Computed values

With DFT (PBEsol), we obtain for VMo3Ru4 (P-6m2, no. 187) a mean atomic volume of 14.1 Å^3/atom.
Calculations on In5GaAs6 (C222) with DFT (PBEsol) yield a mean atomic volume of 27.2 Å^3/atom.
Calculations on LaAs2O4Br (P4/mmm, no. 123) with DFT (PBEsol) yield a mean atomic volume of 15.3 Å^3/atom.
With OFR2, we obtain for Sc2Zn3Ge (R-3m) a mean atomic volume of 16.4 Å^3/atom.
Calculations on TiOsTl2 (F-43m, no. 216) with DFT (PBEsol) yield a mean atomic volume of 18.7 Å^3/atom.
Calculations on B3N2P (Imm2, no. 44) (-1% equibiaxial strain in (100)) with SCAN+rVV10 yield a mean atomic volume of 7.5 Å^3/atom.
With PET-OMAD-S (machine-learned potential), we obtain for Mo2IrCuAl2 (F222, no. 22) a mean atomic volume of 14.7 Å^3/atom.
As measured, BaAu2P4 (Fddd) has a volume of 22.54 Å³/atom (293 K, diffraction). With hybrid DFT (HSE06), we obtain for BaAu2P4 (I4/mmm) a mean atomic volume of 21.6 Å^3/atom.
Calculations on In4SbAs3 (Pm-3m) with SCAN+rVV10 yield a mean atomic volume of 24.0 Å^3/atom.
Calculations on GaIn4As5 (Cm, no. 8) with DFT (PBEsol) yield a mean atomic volume of 27.0 Å^3/atom.
With DFT (PBEsol), we obtain for CdBe5S4Te2 (P3m1, no. 156) a mean atomic volume of 18.4 Å^3/atom.
With rVV10, we obtain for Zr3S3Se2Te (P3m1) (-2.4% biaxial strain in the (0001) plane) a mean atomic volume of 24.4 Å^3/atom.